When rhombohedral Li2Sc2CS2 (space group #166) is calculated with DFT (r2SCAN), the cell volume per atom is 14.8 Å³/atom.
When Pb2HgCrO6 (P-1) is measured, the volume is 16.56 Å³/atom (293 K, diffraction). We ran DFT (r2SCAN) on triclinic Pb2HgCrO6 (space group #2) and found that its cell volume per atom is 16.8 Å³/atom.
When monoclinic LiBaI3 (space group #11) is calculated with DFT (r2SCAN), the cell volume per atom is 38.7 Å³/atom.
When triclinic Ba3Ti4F18 (space group #2) is calculated with DFT (r2SCAN), the cell volume per atom is 16.7 Å³/atom.
We ran DFT (r2SCAN) on Eu2MgHfO6 (space group R3) and found that its cell volume per atom is 12.9 Å³/atom.
We ran DFT (r2SCAN) on monoclinic Cu2Cr4TeSe5Cl2 (space group #4) and found that its cell volume per atom is 20.9 Å³/atom.
When IrIn4 (space group I4/mmm) is calculated with DFT (r2SCAN), the cell volume per atom is 24.5 Å³/atom.
As measured, ZrI2 (P21/m) has a volume of 31.61 Å³/atom (diffraction). When monoclinic ZrI2 (space group #12) is calculated with r2SCAN+D3, the cell volume per atom is 31.7 Å³/atom.
We ran DFT (r2SCAN) on cubic Ni3ScO3N (space group #221) and found that its cell volume per atom is 9.5 Å³/atom.
We ran DFT (r2SCAN) on tetragonal PrRh2As2 (space group #129) and found that its cell volume per atom is 18.3 Å³/atom.
When FePtSb (space group F-43m) is calculated with DFT (PBE), the cell volume per atom is 19.7 Å³/atom.
We ran DFT (PBE) on TaBeB (space group P-62m) and found that its cell volume per atom is 10.3 Å³/atom.
We ran DFT (PBE) on Ag2Y2CdTe5 (space group R3m) and found that its cell volume per atom is 33.0 Å³/atom.
We ran DFT (PBE) on GeSi2O6 (space group I212121) and found that its cell volume per atom is 15.8 Å³/atom.
When orthorhombic SrPdCd2 (space group #63) is calculated with DFT (r2SCAN), the cell volume per atom is 24.1 Å³/atom.
When Nb2InC MAX phase is calculated with DFT (r2SCAN), the cell volume per atom is 15.8 Å³/atom.